{"formula": "GaAl5As6", "sg": "Pmm2, orthorhombic", "xc": "DFT (PBEsol)", "lattice constant a [Å]": 4.017, "lattice constant b [Å]": 12.06, "lattice constant c [Å]": 5.671}
{"formula": "Ta3CN2", "sg": "P-6m2, hexagonal", "case": "Sb_{Ta} center (next to 6 N), site fraction 1/12", "xc": "DFT (PBE)", "lattice constant a [Å]": 3.008, "lattice constant c [Å]": 8.726, "mean distance from the doped site to its 6 nearest neighbours [Å]": 2.413, "change in volume per atom [%]": 2.286}
{"formula": "In2GaAsSb2", "sg": "Imm2, orthorhombic", "xc": "DFT (PBE)", "lattice constant a [Å]": 4.474, "lattice constant b [Å]": 13.46, "lattice constant c [Å]": 6.315, "density [g/cm³]": 5.396, "mean distance to the nearest neighbour [Å]": 2.653, "shortest distance between two atoms [Å]": 2.601}
{"formula": "tetragonal ZrO2", "case": "Nb_{Zr} center, site fraction 1/8", "xc": "DFT-LDA", "lattice constant a [Å]": 3.553, "lattice constant c [Å]": 5.073, "mean distance from the doped site to its 8 nearest neighbours [Å]": 2.179, "change in volume per atom [%]": -0.795}
{"formula": "RbNaH2O2", "sg": "Pm, monoclinic", "xc": "DFT (PBEsol)", "lattice constant a [Å]": 4.206, "lattice constant b [Å]": 4.027, "lattice constant c [Å]": 5.922}
{"formula": "CuAlCr4S8", "sg": "I-4m2, tetragonal", "case": "Cd_{Cr} center, site fraction 1/8", "xc": "DFT (PBE)", "lattice constant a [Å]": 7.102, "lattice constant c [Å]": 10.03, "mean distance from the doped site to its 6 nearest neighbours [Å]": 2.620, "change in volume per atom [%]": 2.271}
{"formula": "NiSi", "case": "(100) film, about 10 Å thick", "xc": "DFT-LDA", "lattice constant a [Å]": 3.354, "lattice constant b [Å]": 5.472, "mean distance to the nearest neighbour [Å]": 2.247, "height between the outermost atoms [Å]": 9.154}
{"formula": "beta-InSe", "sg": "P63/mmc", "case": "under -4.5% of biaxial strain in the (0001) plane", "xc": "PBE+D3(BJ)", "lattice constant a [Å]": 3.852, "lattice constant c [Å]": 17.30, "expt.": "unstrained InSe (P63/mmc): a = 4, c = 16.62 Å (powder, X-ray diffraction)"}
{"formula": "Ag3Cu3Sn2", "sg": "Pmm2, orthorhombic", "case": "In_{Sn} center (site 2 of 2), In doping level: 25%", "xc": "DFT (PBEsol)", "lattice constant a [Å]": 4.479, "lattice constant b [Å]": 5.765, "lattice constant c [Å]": 4.972, "mean distance from the doped site to its 12 nearest neighbours [Å]": 2.867, "change in volume per atom [%]": -0.494}
{"formula": "RuRhAl2", "sg": "P4/mmm, tetragonal", "xc": "DFT (PBEsol)", "lattice constant a [Å]": 4.197, "lattice constant c [Å]": 2.978}
{"formula": "GaN", "sg": "Cmc21, orthorhombic", "case": "C_{N} center, 12.5% C-doped, under +1.2% (11-20) epitaxial strain", "xc": "DFT-LDA", "lattice constant a [Å]": 3.140, "lattice constant b [Å]": 5.531, "lattice constant c [Å]": 5.206, "mean distance from the doped site to its 4 nearest neighbours [Å]": 1.949, "change in volume per atom [%]": 0.240}
{"formula": "In3GaN3As", "sg": "Pm, monoclinic", "case": "Cd_{In} center (next to 3 N), Cd doping level: 16.7%", "xc": "r2SCAN meta-GGA", "lattice constant a [Å]": 6.185, "lattice constant b [Å]": 3.454, "lattice constant c [Å]": 6.371, "mean distance from the doped site to its 3 nearest neighbours [Å]": 2.231, "change in volume per atom [%]": -0.927}